When Fe2CoPt2Ni3 (Pmmm) (-2.25% uniaxial strain along [100], other dimensions held) is calculated with GGA-PBEsol, the average DOS within approximately ±0.2 eV of the Fermi level is 0.690 states/eV per atom, the spin polarization around the Fermi energy is -41.50 %, the largest local magnetic moment (spin contribution) is 2.885 Bohr magnetons, the E_strain is 6.779 meV atom⁻¹ and the uniaxial stress (tension positive) is -7.745 GPa. When intermetallic RhCo3Ni2Ga6 (I4/mmm, no. 139) (on the lattice of RhCo3Ni2Al6) is calculated with LDA (remark: doubtful), the net spin moment is 0.00 μ_B/atom. When thallium vanadium fluoride (TlVF8) (Amm2, no. 38) (+2% uniaxial strain along [001]) is calculated with rSCAN, the electron effective mass is 0.58 m_0. When Co6SbSi (P4/mmm, no. 123) is calculated with GGA-PBEsol, the net spin moment is 0.19 μ_B/atom. When Hf2N2Se (P63/mmc) (+1.6% biaxial strain in the (0001) plane, other dimensions held) is calculated with PET-OMat-S (machine-learned potential), the E_strain is 9.666 meV atom⁻¹ and the average in-plane stress (tensile positive) is 6.193 GPa. When beta-SiZr (+0.75% uniaxial strain along [100]) is calculated with r²SCAN, the average DOS within approximately ±0.2 eV of the Fermi level is 0.255 states/eV per atom, the mean Fermi velocity ⟨vF⟩ is 5.017 10⁵ m/s, the E_strain is 0.530 meV atom⁻¹ and the uniaxial stress (tension positive) is 1.332 GPa. When cadmium mercury zinc telluride (CdHg3Zn3Te7) (R3m, no. 160) is calculated with r²SCAN, the heat of formation is -0.38 eV per atom. When intermetallic Ca3Li4In2 (C2/m, no. 12) is calculated with r²SCAN, the mean first-shell distance at the Li site is 3.020 Å. We ran GGA-PBEsol on copper zirconium fluoride (CuZrF6) (P2_1/c, no. 14) and found that its net spin moment is 0.05 μ_B/atom. We ran HSE on samarium gadolinium aluminum nitride (SmGd2AlN) (P4/mmm, no. 123) and found that its theoretical electronic band gap is 0.00 eV. We ran r²SCAN+rVV10 on TiSn2Pt2Se10 (P3m1) (+1.2% uniaxial strain along [1-100]) and found that its E_strain is 1.096 meV atom⁻¹ and its uniaxial stress (tension positive) is 1.325 GPa. We ran GGA-PBEsol on intermetallic NiCu4Al2 (I4mm, no. 107) (remark: doubtful: the cells may differ in a second way, such as a distortion that only some of them made, so their differences needn't come from the stated change) and found that its average DOS within approximately ±0.2 eV of the Fermi level is 0.391 states/eV per atom. When CsLuCdS3 (Cmcm) is calculated with MACE-MPA-0 (machine-learned potential), the G_VRH is 14.73 GPa, the polycrystalline Young's modulus (Hill) is 36.43 GPa, the Hill-averaged Poisson ratio is 0.236, the longitudinal wave velocity of the polycrystalline aggregate is 2.948 km/s, the aggregate shear-wave velocity VS is 1.732 km/s and the Debye temperature derived from elastic moduli is 185.8 K. When copper aluminum telluride (Cu3AlTe4) (I-42m, no. 121) is calculated with r²SCAN, the average DOS within approximately ±0.2 eV of the Fermi level is 0.608 states/eV per atom. We ran rMS-RPBEl on intermetallic Co3Ni (P4/mmm, no. 123) and found that its average DOS within approximately ±0.2 eV of the Fermi level is 0.808 states/eV per atom, its mean Fermi velocity ⟨vF⟩ is 3.615 10⁵ m/s, its spin polarization around the Fermi energy is -65.15 % and its largest local magnetic moment (spin contribution) is 1.840 Bohr magnetons. When intermetallic NbCo3 (I4/mmm, no. 139) is calculated with r²SCAN, the average DOS within approximately ±0.2 eV of the Fermi level is 0.931 states/eV per atom, the mean Fermi velocity ⟨vF⟩ is 3.032 10⁵ m/s, the spin polarization around the Fermi energy is -64.23 % and the largest local magnetic moment (spin contribution) is 1.279 Bohr magnetons. We ran GGA-PBEsol on intermetallic Mn5Co (P-62m, no. 189) (remark: without LO-TO splitting) and found that its highest phonon wavenumber at q = 0 (without LO–TO splitting) is 298 cm^-1. When Ta3W3Mo2 (Immm) is calculated with GGA-PBEsol, the V/N is 16.2 Å³ per atom. When hexagonal La2O2S (P-3m1) (+4.5% biaxial strain in the (0001) plane, other dimensions held) is calculated with LDA, the minimum optical phonon frequency ω_min at the Γ point (imaginary modes negative) is 96.42 cm^-1. We ran PET-OMat-S (machine-learned potential) on intermetallic Hf2Ti2IrCu (P4/mmm, no. 123) (-3.6% biaxial strain in the (001) plane) and found that its E_strain is 23.95 meV atom⁻¹ and its average in-plane stress (tensile positive) is -6.488 GPa. We ran r²SCAN+rVV10 on lead tin selenide (PbSn2Se3) (Immm, no. 71) (+2.25% biaxial strain in the (001) plane) and found that its E_strain is 8.447 meV atom⁻¹ and its average in-plane stress (tensile positive) is 2.062 GPa. We ran TM on HfS6Se2Zr3 (P3m1, no. 156) (remark: doubtful: the gap is so narrow that the bands may be inverted) and found that its directionally averaged hole effective mass (harmonic mean) is 0.268 m_0. When CCl3F3Si (C2/m, no. 12) (+1.6% uniaxial strain along [100]) is calculated with HSE06+D3, the V/N is 22.2 Å³ per atom. When unstrained CCl3F3Si (C2/m) is measured, the volume is 21.24 Å³/atom (diffraction). When Rb5AgO2S (P4/mmm) is calculated with GW (G₀W₀@PBE), the theoretical Eg^dir is 2.727 eV. When BaAg2GeS3Se (P21) (-3% biaxial strain in the (100) plane) is calculated with GGA-PBEsol, the theoretical Eg^dir is 0.374 eV. We ran r²SCAN on Mg5PbSSe5 (R3) and found that its theoretical electronic band gap is 2.10 eV. We ran PBEsol+DMFT on L10 GaMn (P4/mmm, no. 123) (+2% uniaxial strain along [110]) (remark: not the ground state) and found that its largest lasting magnetic moment of any d shell in the paramagnetic regime is 2.397 Bohr magnetons and its maximum short-time (τ = 0) d-shell moment is 2.864 Bohr magnetons. When L21 Co2MnSi is calculated with TPSS, the net spin moment is 1.25 μ_B/atom. Measurements on Co2MnSi (Fm-3m) find a saturation moment per atom of 1.27 μB. When intermetallic Au7Ag2 (P-31m, no. 162) is calculated with HSE, the average DOS within approximately ±0.2 eV of the Fermi level is 0.213 states/eV per atom. When BaAu4Sn (F-43m) is calculated with PET-OMat-S (machine-learned potential) (remark: without LO-TO splitting), the highest phonon wavenumber at q = 0 (without LO–TO splitting) is 146 cm^-1. When Al5As4Ga2Sb3 (R3m, no. 160) is calculated with HSE, the theoretical electronic band gap is 0.52 eV. When GaB4P5 (R3m) is calculated with PET-OMat-S (machine-learned potential), the heat of formation is -0.26 eV per atom.